Computed values

[r²SCAN+rVV10, from the optical spectrum] Hg2InNbF6 (space group P-31m): Drude plasma frequency = 4.22 eV
[r²SCAN+rVV10] CaZnSb2 (space group I4/mmm): formation energy from the elements = -0.61 eV atom⁻¹
[HSE06] Lu2HgS4 (space group Fd-3m): calculated band gap = 1.22 eV
[PBEsol] AgNaPd (space group Imma, No. 74): electron-phonon-coupling-weighted log-average phonon energy = 11.1 meV, λ⟨ω²⟩ = 29 meV²
[r²SCAN+rVV10] wurtzite-derived zinc antimony nitride: formation energy from the elements = -0.03 eV atom⁻¹
[r²SCAN+rVV10] B2Li2Rh3 (space group Pbam, No. 55): volume per atom = 10.9 A^3/atom
[PBEsol] ordered Mg0.5Zn0.5Al (space group Cmcm, No. 63): formation energy from the elements = -0.03 eV atom⁻¹
[PBE] ordered K0.5Li1.5O (space group I4/mmm, No. 139): calculated lowest direct bandgap = 3.12 eV
[r2SCAN] CaH5LaNi (space group I4mm, No. 107): magnetization M = 0.00 μB per atom
[r2SCAN] Tl2Te3 (space group C2/c): high-frequency dielectric constant = 17.89
[r2SCAN] N3RbZn4 (space group R-3m, No. 166): volume per atom = 13.6 A^3/atom
[r²SCAN+rVV10] Cs2SnTe4Zr (space group C2/c, No. 15): volume per atom = 41.1 A^3/atom
[r²SCAN+rVV10] TlInSiSe4 (space group I-4): theoretical density = 5.51 g cm⁻³, cohesive energy = 3.52 eV atom⁻¹
[r2SCAN] Cs2F6NaTl (space group R-3m, No. 166): formation energy from the elements = -2.67 eV atom⁻¹
[r²SCAN+D4, averaged at 300 K] INbTe4 (space group P-1, No. 2): ⟨mh*⟩ = 0.90 mₑ
[HSE06 with spin-orbit coupling] Cl2PbSn (space group R-3m, No. 166): HSE06+SOC band gap = 0.37 eV, topological gap (HSE06) = 0.37 eV
[r2SCAN] BCN (space group P3m1): static k value = 6.5
[vdW-DF-cx] ISSm (space group R-3m, No. 166): volume per atom = 32.2 A^3/atom; vs expt.: volume = 32.42 Å³/atom (diffraction)
[r²SCAN+rVV10] PrRhSn (space group P-62m, No. 189): formation energy from the elements = -0.91 eV atom⁻¹
[r²SCAN+rVV10] Ba3N2O3W (space group Cc, No. 9): magnetization M = 0.00 μB per atom
[r2SCAN] ordered SrMg1.2Hg0.8P2 (space group C2/m, No. 12): formation energy from the elements = -0.89 eV atom⁻¹
[r2SCAN] N4ScTi3 (space group Pm-3m, No. 221): volume per atom = 9.9 A^3/atom
[r2SCAN] Li3O6SbTi (space group C2, No. 5): energy above the lowest-energy combination of other phases = 61 meV/atom
[r²SCAN+rVV10] Na2S (space group P63mc): volume per atom = 22.3 A^3/atom; vs expt.: Na2S (Fm-3m): volume = 23.39 Å³/atom (diffraction)